[GGA-PBEsol] ordered Sn₀.₂Ge₀.₁Si₀.₇ (space group Imm2), shear strain of +3% between the [001] and [100] directions: calculated band gap = 0.0 eV
[HSE06@PBE] LaYAl₂Se₆ (space group R32): calculated band gap = 1.5 eV
[GW (G0W0 from PBEsol)] 3R-MoS2 (space group R3m), -1% biaxial strain in the (0001) plane: calculated band gap = 1.2 eV
[SCAN] AlPNAs (space group P6̄m2): calculated band gap = 0.0 eV
[HSE06@PBE] Rh₂S₃ (rhodium sesquisulfide) (space group R3̄c): calculated band gap = 1.1 eV; vs expt.: Rh2S3 (Pbcn): band gap = 0.8 eV (300 K, thermal activation)
[HSE] TaVNb2O10 (space group Cm), at 5 GPa (remark: doubtful: the cells may differ in a second way, such as a distortion that only some of them made, so their differences needn't come from the stated change): calculated band gap = 2.5 eV
[HSE] Cd₅ZnP₂BiAs (space group Amm2): calculated band gap = 0.0 eV
[HSE06@PBE] ordered Mg₀.₅Cd₀.₅SnO₃ (space group R3), (0001) biaxial strain, ε = +0.5%: calculated band gap = 3.3 eV
[HSE06@PBE] ordered Sn₀.₅Si₀.₅C (space group P4̄m2), (110) biaxial strain, ε = -3%: calculated band gap = 1.6 eV
[HSE06@PBE] SrZrO₃ (strontium zirconium oxide) (space group P4/mbm): calculated band gap = 5.2 eV
[MS2] AlSb, sheet, +1.5% uniaxial strain in its plane, at right angles to a shortest lattice vector: calculated band gap = 0.0 eV
[GFN1-xTB (tight binding)] ordered W₀.₇₅Mo₀.₂₅S₁.₇₅Se₀.₂₅ (space group P3m1), (0001) biaxial strain, ε = +1%: calculated band gap = 0.1 eV